Calculated properties

When NbTiYO6 (space group Pna2_1, no. 33) is calculated with r2SCAN+U, the ΔHf is -3.47 eV/atom.

We ran HSE06 on Mo6Th2SrK2O24 (space group P-1, no. 2) and found that its ΔHf is -2.43 eV/atom.

We ran RPBE on the (0001) surface plane of Cu5Ca (space group P6/mmm, no. 191) (slab: large) (remark: relaxed again to a volume 9% larger than its try's) and found that its adsorption energy of atomic sulfur at the GGA-RPBE level is -1.99 eV.

When AgIn3As2S2 (space group P-4m2) is calculated with r2SCAN+rVV10, the ρ is 5.29 g/cc, the energy relative to competing phases is 42 meV per atom and the cohesion energy is 3.36 eV/atom.

We ran r²SCAN on InAg6Mg2 (space group P4_2/mnm, no. 136) and found that its ρ is 8.30 g/cc, its energy relative to competing phases is 8 meV per atom, its cohesion energy is 2.68 eV/atom and its total DOS at the Fermi energy is 0.28 per eV per atom.

We ran r2SCAN+rVV10 on BaAgSF (space group P4/nmm) and found that its ΔHf is -2.30 eV/atom.

We ran r²SCAN on NiCr2 (space group P4_2/mnm, no. 136) and found that its volume per atom is 12.3 Å³ per atom.

We ran r²SCAN on Gd3B2N4 (space group Immm, no. 71) (remark: the magnetic order is undecided) and found that its largest atomic magnetic moment is 6.96 μB, its μ_0M_s is 0.00 T, its absolute DOS spin polarization at EF is 0.00 % and its energy advantage of parallel spin alignment over the best alternative arrangement is -10 meV per magnetic atom.

When Rb2Te3 (space group Pnma) is calculated with r2SCAN+rVV10, the shear modulus G is 8 GPa and the Young's modulus of elasticity is 21 GPa.

We ran r²SCAN on the (100) surface plane of TiMg3O4 (space group Pm-3m, no. 221) and found that its specific surface energy is 1.02 J/m².

When a neutral Se-site vacancy (V_Se) in Hf3Cu2Tl2Se8 (space group C2/m, no. 12) (selenium-rich environment) is calculated with r2SCAN+rVV10, the defect formation enthalpy ΔHf is 2.93 eV.

When the (010) surface plane of Sn7AlO16 (space group Immm, no. 71) is calculated with r²SCAN, the workfunction is 7.57 eV.

We ran r²SCAN on the (112) surface plane of PdHfSi (space group Pnma, no. 62) and found that its specific surface energy is 2.10 J/m².

When Y3Au4Zn2 (space group Amm2) is calculated with r²SCAN, the volume per atom is 20.8 Å³ per atom.

We ran HSE06 on TmLaO3 (space group Pnma, no. 62) (remark: 4f levels left out) and found that its calculated smallest direct band-gap energy Eg,dir is 6.45 eV.

We ran r2SCAN+rVV10 on Pt5ZnAs (space group P4/mmm) and found that its ρ is 17.09 g/cc, its energy relative to competing phases is 6 meV per atom, its cohesion energy is 5.39 eV/atom and its total DOS at the Fermi energy is 0.45 per eV per atom.

When Sn4NiDy (space group Cmmm, no. 65) is calculated with r²SCAN (remark: 4f levels left out), the calculated VBM–CBM gap is 0.00 eV.

We ran r2SCAN+rVV10 on AlCdCuS3 (space group C222_1, no. 20) and found that its net spin moment is 0.00 Bohr magnetons per atom.

When IrB3 (space group P63/mmc) is calculated with r²SCAN, the ρ is 10.93 g/cc, the energy relative to competing phases is 110 meV per atom, the cohesion energy is 6.45 eV/atom and the total DOS at the Fermi energy is 0.41 per eV per atom.

We ran HSE06 on CdSiN2 (space group Pna21) and found that its calculated smallest direct band-gap energy Eg,dir is 3.39 eV and its calculated band gap including spin-orbit coupling is 2.85 eV.

When Cu7Cd4Ge (space group P-1) is calculated with r²SCAN, the ΔHf is 0.10 eV/atom.

When Cd3ClF5 (space group P2/m, no. 10) is calculated with a hybrid's calculation of manganese's light (HSE06 ΔSCF on r2SCAN+U's structure, scaled to measurement), the photon energy of Mn(II) emission is 2.114 eV.

When Zn15Mg2Sm2 (space group R-3m, no. 166) is calculated with r²SCAN, the ΔHf is -0.29 eV/atom.

When Ag8Sn3 (space group C2/m) is calculated with r²SCAN, the volume per atom is 19.1 Å³ per atom.